Calculated properties

## C7H8Te (space group P21)
r2SCAN+D3(BJ) results
calculated minimum vertical band gap: 2.922 eV

## rhombohedral ZnPbIn2Cl6 (space group No. 148)
HSE results
calculated minimum vertical band gap: 3.458 eV

## trigonal ordered Cd0.75Zn0.25S0.75Te0.25 (space group No. 156), under uniaxial strain of +2% in the [11-20] direction
CAM-B3LYP results
calculated minimum vertical band gap: 3.096 eV

## triclinic C4H6N4O3S2 (space group No. 2), pressure: 2 GPa
HSE06+D3(BJ) results
remark: doubtful: the cell isn't fully relaxed
calculated minimum vertical band gap: 4.420 eV
mh* (harmonic average over directions): 5.610 m₀

## kesterite SnZnCu2S4
revM06 results
calculated minimum vertical band gap: 3.186 eV

## Al7Sb5As2 (space group R3m), -1% biaxial strain in the (0001) plane
HSE results
calculated minimum vertical band gap: 1.216 eV

## SrZnBiH (space group P3m1)
WC results
calculated minimum vertical band gap: 0.453 eV

## tetragonal CSe2 (space group No. 136), pressure: 2 GPa
r2SCAN+D3(BJ) results
calculated minimum vertical band gap: 1.963 eV

## orthorhombic GaKTe2 (space group No. 66)
HSE results
calculated minimum vertical band gap: 1.904 eV

## monoclinic ordered ZnInAsSe0.5S0.5 (space group No. 6)
PBE0 results
calculated minimum vertical band gap: 1.537 eV
median optical excitation energy: 5.824 eV

## Ga5As2Sb3 (space group I-4m2), +2.4% uniaxial strain along [110]
evGW0@r2SCAN results
calculated minimum vertical band gap: 0.823 eV

## triclinic C3H3N7O3 (space group No. 2), +1.6% isotropic strain within the (100) plane
mBEEF results
calculated minimum vertical band gap: 3.393 eV

## triclinic C2H6N10O2 (space group No. 2)
B1WC results
calculated minimum vertical band gap: 4.710 eV

## cubic perovskite NbNaO3, pressure: 8 GPa
HSE results
calculated minimum vertical band gap: 3.941 eV
measured: NbNaO3 (Pbcm) at ambient pressure: smallest direct gap 4.45 eV (295 K, spectroscopic ellipsometry)

## orthorhombic ordered Ge0.6Si0.4 (space group No. 74)
HSE results
calculated minimum vertical band gap: 1.063 eV

## tetragonal perovskite ZrBaS3
HSE results
calculated minimum vertical band gap: 1.798 eV
GH: 35.64 GPa
polycrystalline Young's modulus (Hill): 92.49 GPa
elastic modulus C11: 115.9 GPa
elastic modulus C12: 46.72 GPa
elastic modulus C13: 52.62 GPa
measured: ZrBaS3 (Pnma): Young's modulus 84.2 GPa (single crystal, nanoindentation); ZrBaS3 (orthorhombic perovskite, Pnma): band gap 1.96 eV (single crystal, 80 K, photoluminescence)

## trigonal YLaGeN2O2 (space group No. 156)
DD-RSH-CAM results
calculated minimum vertical band gap: 3.261 eV

## orthorhombic CO (space group No. 62), pressure: 2 GPa
mBJ results
calculated minimum vertical band gap: 7.268 eV

## trigonal ordered In0.125Ga0.375Al0.5N (space group No. 156), pressure: 6 GPa
HSE results
calculated minimum vertical band gap: 2.695 eV
mh* (harmonic average over directions): 0.828 m₀

## S (space group Pnnm), +2.4% biaxial strain in the (010) plane, other dimensions held
GW (G0W0 from r2SCAN) results
calculated minimum vertical band gap: 3.971 eV

## monoclinic CuBSSe (space group No. 9), pressure: 4 GPa
M05-2X results
calculated minimum vertical band gap: 4.729 eV

## rhombohedral ordered Bi2S1.5Te1.5 (space group No. 160)
rev-vdW-DF2 results
calculated minimum vertical band gap: 0.305 eV
measured: Bi2S1.5Te1.5 (alloy, R-3m): band gap 0.2 eV (ARPES at 10-80 K)

## tetragonal ordered K0.5Li0.5Sn2Cl5 (space group No. 97)
HSE06@PBE results
calculated minimum vertical band gap: 3.749 eV

## monoclinic Mg3As2 (space group No. 12)
mBJ results
calculated minimum vertical band gap: 1.843 eV
measured: Mg3As2 (cubic, Ia-3): band gap 2.6 eV

## tetragonal MoBaO4, under uniaxial strain of +1.5% in the [100] direction
EV93 results
calculated minimum vertical band gap: 4.301 eV
measured: unstrained MoBaO4 (scheelite, I41/a): optical gap 4.3 eV (powder, solid-state synthesis at 900 C, crystallite size 154 nm, UV-Vis absorption)

## Hg6TeS3Se2, sheet, +0.8% biaxial strain in its plane
HSE06@PBE results
calculated minimum vertical band gap: 0.986 eV

## monoclinic Ta2Sn2O7 (space group No. 12)
HSEsol results
calculated minimum vertical band gap: 2.779 eV

## trigonal Ca2SrAs2 (space group No. 164)
PBE0 results
calculated minimum vertical band gap: 2.966 eV

## orthorhombic Ga5Sb2AsS3 (space group No. 25)
HSE results
calculated minimum vertical band gap: 0.987 eV

## Pb5TeSe4 (space group C2/m), at 3 GPa
HSE results
calculated minimum vertical band gap: 0.719 eV

## Cs4CdZnPb2 (space group C2/m)
TASK results
calculated minimum vertical band gap: 1.141 eV

## α-cristobalite GeO2 (space group P41212)
WC results
calculated minimum vertical band gap: 3.231 eV
measured: GeO2 (rutile, P42/mnm): band gap 4.68 eV